{"compound": "KNa2VO4", "space_group": "I-42m", "method": "r²SCAN", "theoretical smallest direct gap [eV]": 4.32}
{"compound": "NaBaPoBr", "space_group": "P4/nmm", "method": "HSE", "theoretical smallest direct gap [eV]": 2.53, "theoretical band gap including spin-orbit coupling [eV]": 1.86}
{"compound": "Mg3Be7H20", "space_group": "Pc", "method": "r2SCANh", "theoretical smallest direct gap [eV]": 5.82, "mass density [g cm⁻³]": 1.01, "decomposition energy ΔEd (compound minus competing phases) [meV/atom]": 5}
{"compound": "Na4WO5", "space_group": "P-1", "method": "HSE", "theoretical smallest direct gap [eV]": 5.03, "theoretical band gap including spin-orbit coupling [eV]": 4.91}
{"compound": "RbZnSb", "space_group": "P-6m2", "method": "r2SCAN+rVV10", "theoretical smallest direct gap [eV]": 0.94}
{"compound": "Ga2SnTe", "space_group": "I-42d", "method": "r2SCAN+rVV10", "theoretical smallest direct gap [eV]": 0.38}
{"compound": "Hg2ICl", "space_group": "P-421m", "method": "HSE", "theoretical smallest direct gap [eV]": 1.41, "theoretical band gap including spin-orbit coupling [eV]": 1.17}
{"compound": "La6Gd2O11", "space_group": "P63mc", "method": "r²SCAN", "theoretical smallest direct gap [eV]": 0.90}
{"compound": "Ag2Se", "space_group": "C2/m", "experiment": "Ag2Se (P212121): band gap 0.2 eV (polycrystal), density 8 g/cm³", "method": "HSE", "theoretical smallest direct gap [eV]": 2.32, "mass density [g cm⁻³]": 5.86, "decomposition energy ΔEd (compound minus competing phases) [meV/atom]": 6}
{"compound": "Ag2Zn2SiO5", "space_group": "P21/c", "method": "r²SCAN", "theoretical smallest direct gap [eV]": 1.22}
{"compound": "Sn3S5", "space_group": "P21/m", "method": "r2SCAN+rVV10", "theoretical smallest direct gap [eV]": 0.95}
{"compound": "zinc-blende LiI", "experiment": "LiI (Fm-3m): band gap 6.0 eV", "method": "HSE", "theoretical smallest direct gap [eV]": 5.41}
{"compound": "Nd2NiHfAs2F4", "space_group": "P3m1", "method": "HSE", "remark": "4f levels left out", "theoretical smallest direct gap [eV]": 1.45}
{"compound": "BaCu2O3", "space_group": "I41/amd", "method": "HSE", "theoretical smallest direct gap [eV]": 2.73}
{"compound": "InAlSe2S", "space_group": "P61", "method": "r2SCAN+rVV10", "theoretical smallest direct gap [eV]": 2.31}
{"compound": "ZnInGeN3", "space_group": "Cc", "method": "r²SCAN", "theoretical smallest direct gap [eV]": 0.97}